Measurements on ZrCl4 (P2/c) find a = 6.361, b = 7.407, c = 6.256 Å (X-ray diffraction, on the paper's own axes).
Q: What does LDA give for zirconium tetrachloride (ZrCl$_4$) (P2/c, No. 13)?
A: The a is 6.144 Å, the lattice constant b is 7.147 Å, the unit-cell parameter c is 6.074 Å and the β angle is 109.17 deg.

In experiments on ZnTe (F-43m), the highest zone-centre phonon is 177 cm⁻¹ (zinc blende, single crystal, 300 K, off-resonance Raman).
Task: estimate the rVV10 result for zinc telluride (ZnTe) (F-43m, No. 216) (remark: without LO-TO splitting).
Answer: highest optical phonon frequency at Γ 167 1/cm

Experiment gives ZnSb2O6 (P42/mnm) a volume of 11.19 Å³/atom (diffraction).
Q: What does r2SCAN+D4 give for ZnSb2O6 (P42/mnm)?
A: The atomic volume is 11.2 Å^3/atom.

Q: What does LDA give for alpha-nickel(II) sulfide?
A: The elastic stiffness coefficient c$_{33}$ is 268 GPa, the elastic stiffness coefficient c$_{44}$ is 12.3 GPa and the elastic stiffness coefficient c$_{66}$ is 28.1 GPa.

In experiments on FeB (Pnma), a = 5.501, b = 2.948, c = 4.06 Å (powder X-ray diffraction, on the paper's own axes).
Q: What does revPBE give for beta-FeB (Pnma)?
A: The a is 5.446 Å, the lattice constant b is 2.955 Å and the unit-cell parameter c is 4.011 Å.

Experiment gives LiH (Fm-3m) a volume of 8.16 Å³/atom (diffraction).
Q: What does PET-OMATPES (a learned potential that was trained on r2SCAN), at its own relaxed structure and not DFT's give for lithium hydride (LiH) (Fm-3m, No. 225)?
A: The atomic volume is 7.8 Å^3/atom.

Experimentally, CaH2 (Pnma) has a volume of 12.25 Å³/atom (150 K, diffraction).
Q: What does r2SCAN0 give for α-calcium hydride?
A: The atomic volume is 11.8 Å^3/atom.

Task: estimate the r²SCAN result for chalcostibite copper antimony disulfide.
Answer: ω$_{max}$(Γ) with LO-TO splitting 346 1/cm

As measured, SnAu2K2S4 (P-1) has a volume of 26.85 Å³/atom (diffraction).
Task: estimate the PBEsol result for SnAu$_2$K$_2$S$_4$ (P-1, No. 2).
Answer: atomic volume 26.7 Å^3/atom

Experimentally, InBr3 (C2/m) has a formation enthalpy of -406.3 kJ/mol (298 K).
Task: estimate the vdW-DF3-opt2 result for indium(III) bromide (InBr$_3$) (C2/m, No. 12).
Answer: formation energy from the elements -0.82 eV/atom

In experiments on TmTe (Fm-3m), the volume is 31.95 Å³/atom (diffraction).
Task: estimate the PBEsol+U result for rock-salt TmTe (Fm-3m) (4f electrons in the valence).
Answer: atomic volume 30.8 Å^3/atom

As measured, AlN (P63mc) has a zone-centre LO phonon of 112.8 meV (wurtzite, A1 (Γ1)).
Q: What does B3LYP give for wurtzite aluminum nitride (remark: the highest of several in any direction)?
A: The LO phonon frequency at Γ is 922 1/cm.

Experimentally, PtS (P42/mmc) has a band gap of 0.64 eV (tetragonal, B17, polycrystal, thermal gap, p-type).
Task: estimate the PBE0 result for platinum(II) sulfide (PtS) (P4$_2$/mmc, No. 131) (structure from r2SCAN relaxation).
Answer: calculated minimum vertical gap between the valence and conduction bands 2.48 eV

Task: estimate the HSE06+D3 result for silver pyrovanadate (Ag$_4$V$_2$O$_7$) (Pbca, No. 61).
Answer: calculated minimum vertical gap between the valence and conduction bands 2.78 eV

Task: estimate the revPBE result for L12 IrMn$_3$ (Pm-3m, No. 221).
Answer: total magnetic moment per atom 0.42 μ_B/atom

Experimentally, KH (Fm-3m) has a = 5.7 Å (B1).
Task: estimate the PBEsol result for KH (Fm-3m).
Answer: a 5.601 Å